## TaYO<sub>4</sub> [Cmmm, no. 65], fixed ScTaO<sub>4</sub> cell
hybrid DFT (HSE06) results
computed E<sub>g</sub> (direct): 4.204 eV
measured: unstrained TaYO4 (C2/c): band gap = 5.0 eV (transmittance)

## Cd<sub>2</sub>MgSeTe<sub>2</sub> [P3m1, no. 156], [1-100] axis strained uniaxially by -2.4%
HSE06@PBE results
computed E<sub>g</sub> (direct): 1.517 eV

## Ta<sub>2</sub>LiRbO<sub>6</sub> [R32, no. 155], fixed KLiTa<sub>2</sub>O<sub>6</sub> cell
DFT-PBE results
computed E<sub>g</sub> (direct): 2.515 eV

## BeK<sub>4</sub>PAs [R3m, no. 160]
DFT-PBE results
computed E<sub>g</sub> (direct): 1.020 eV

## InAgClBr [Amm2, no. 38], [100] axis strained uniaxially by -1.5%
HSE06@PBE results
computed E<sub>g</sub> (direct): 2.672 eV

## InAl<sub>5</sub>N<sub>6</sub> [C2/m, no. 12]
DFT (LDA) results
computed E<sub>g</sub> (direct): 3.225 eV

## AlKTe<sub>2</sub> [I4/mcm, no. 140], +2% isotropic strain within the (001) plane
WC results
computed E<sub>g</sub> (direct): 1.740 eV

## wurtzite BP [P6<sub>3</sub>mc, no. 186], under 7.5 GPa pressure
WC results
computed E<sub>g</sub> (direct): 2.746 eV
measured: BP (F-43m): smallest direct gap = 4.25 eV (film, photo- and electroreflectance)

## SnIn2GeO6 [R3]
HSE06@PBE results
computed E<sub>g</sub> (direct): 2.555 eV

## Ca<sub>2</sub>CdMgO<sub>4</sub> [P3m1, no. 156]
HSE06@PBE results
computed E<sub>g</sub> (direct): 2.725 eV

## ZrS2 [Pbcn]
DFT-PBEsol results
computed E<sub>g</sub> (direct): 0.611 eV

## PbSe [Cmcm, no. 63]
GLLB-SC results
computed E<sub>g</sub> (direct): 1.614 eV
measured: PbSe (rocksalt, Fm-3m): smallest direct gap = 0.29 eV (300 K)

## TiGeO<sub>4</sub> [P-4m2, no. 115], fixed HfGeO<sub>4</sub> cell
GW (G₀W₀@PBE) results
computed E<sub>g</sub> (direct): 2.146 eV

## AlInPAs [Pm, no. 6], [010] axis strained uniaxially by +1.5%
HSE06@PBE results
computed E<sub>g</sub> (direct): 1.711 eV

## Zn<sub>4</sub>TeSe<sub>3</sub> [P-43m, no. 215]
r²SCAN+D3(BJ) results
computed E<sub>g</sub> (direct): 1.664 eV

## B1 CaSe, [110] axis strained uniaxially by +1.5%
hybrid DFT (HSE06) results
computed E<sub>g</sub> (direct): 3.964 eV
measured: unstrained CaSe (Fm-3m): smallest direct gap = 4.9 eV

## Ti<sub>2</sub>PbCaO<sub>6</sub> [Pmm2, no. 25]
DFT-PBE results
computed E<sub>g</sub> (direct): 2.623 eV

## MoW<sub>2</sub>Si<sub>6</sub> [C222, no. 21], -1.2% isotropic strain within the (100) plane
hybrid DFT (HSE06) results
computed E<sub>g</sub> (direct): 1.015 eV

## HgBr [I4/mmm, no. 139], [100] axis strained uniaxially by -1.6%
r²SCAN+D3(BJ) results
computed E<sub>g</sub> (direct): 2.868 eV

## BaCaO₆Zr₂ [Imm2, orthorhombic]
GLLB-SC results
computed E<sub>g</sub> (direct): 6.760 eV

## Li5Cl4Br [Immm], at 7.5 GPa
DFT-PBEsol results
computed E<sub>g</sub> (direct): 6.100 eV

## As<sub>2</sub>Se<sub>3</sub> [C2/m, no. 12]
PBE+rVV10L results
computed E<sub>g</sub> (direct): 0.628 eV
measured: As2Se3 (phase not stated): smallest direct gap = 2.0 eV (single crystal, 300 K, optical absorption)

## ZrHfSi<sub>2</sub>O<sub>8</sub> [I-4m2, no. 119], -1.5% isotropic strain within the (001) plane
HSE06@PBE results
computed E<sub>g</sub> (direct): 7.552 eV

## ZnMgY<sub>4</sub>S<sub>8</sub> [F-43m, no. 216], under 0.5 GPa pressure
DFT-PBEsol results
computed E<sub>g</sub> (direct): 1.065 eV